Calculated properties

1. RhTeCl [C2/m]: r²SCAN electronic permittivity 9.70
2. cesium lithium antimonide CsLi<sub>2</sub>Sb [Fm-3m]: HSE06 volume 28.0 Å³ per atom
3. CoCuSi4 [P4/mmm]: PBEsol volume 13.3 Å³ per atom
4. CaBe2Cl6 [Cm]: HSE06, on the structure from r²SCAN+rVV10, of the electrons alone, at long wavelengths birefringence in HSE06 0.072, refractive index in HSE06 1.546
5. zinc-blende InSb [F-43m]: HSE06 calculated least direct gap 0.37 eV [measured: band gap = 0.16 eV]
6. Ce<sub>3</sub>O<sub>2</sub>N<sub>2</sub>Te [P-4m2]: r²SCAN volume 17.9 Å³ per atom
7. lithium hafnium molybdenum nitride Li<sub>10</sub>Hf<sub>2</sub>MoN<sub>8</sub> [P2<sub>1</sub>]: r²SCAN volume 9.9 Å³ per atom
8. roquesite (CuInS<sub>2</sub>): the Wannier-Mott model (on r²SCAN's masses and permittivity) radius of the exciton by the Wannier-Mott model 85.5 Å, binding energy of the exciton by the Wannier-Mott model 0.009 eV
9. ilmenite NaNbO<sub>3</sub>, start: r²SCAN: GW (G0W0 from r²SCAN) calculated band gap 6.31 eV [measured: NaNbO3 (Pbcm): band gap = 3.78 eV (295 K, spectroscopic ellipsometry)]
10. Na<sub>3</sub>Y(BO<sub>3</sub>)<sub>2</sub> [P2<sub>1</sub>2<sub>1</sub>2<sub>1</sub>]: r²SCAN, quasi-harmonic to first order mean linear thermal expansion at 300 K by r2SCAN 8.5 10⁻⁶/K, mean Grüneisen parameter at 300 K by r2SCAN 0.67, thermal pressure coefficient at 300 K by r2SCAN 1.59 MPa/K, thermal expansion along a at 300 K by r2SCAN 25.3 10⁻⁶/K, thermal expansion along b at 300 K by r2SCAN 28.1 10⁻⁶/K, thermal expansion along c at 300 K by r2SCAN -28.1 10⁻⁶/K
11. Li<sub>2</sub>Ge<sub>2</sub>O<sub>5</sub> [Ccc2]: DD-r²SCANH with spin-orbit coupling excess of the least direct gap over the band gap by DD-r2SCANH 0.13 eV
12. K2PtSe2 [Immm], temperature: 300: Boltzmann equation in r²SCAN mean lattice thermal conductivity at 300 K by the Boltzmann equation in r2SCAN 2.79 W/(m K)
13. KSbP<sub>2</sub>S<sub>6</sub> [P2<sub>1</sub>]: r²SCAN+rVV10 bulk modulus 21 GPa
14. lithium tin chloride Li<sub>3</sub>Sn<sub>2</sub>Cl<sub>7</sub> [P1]: r²SCAN+rVV10 density 3.25 g/cm³, energy above competing phases 18 meV/atom, cohesive energy 3.40 eV/atom
15. lutetium niobium nitride LuNbN<sub>2</sub> [P6<sub>3</sub>/mmc]: Boltzmann equation in r²SCAN mean lattice thermal conductivity in r2SCAN at 300 K 67.0 W/(m K)
16. strontium iridium germanide SrIrGe<sub>3</sub> [I4mm], wavelength: 532, thickness: 10: PBEsol least plasma energy over polarisations 3.74 eV, ratio of the second-greatest to the greatest of the three principal plasma energies 0.81, reflectance at 532 nm 49 %, plasmonic quality −ε1/ε2 at 532 nm 0.00, lightness L* 76, redness a* 5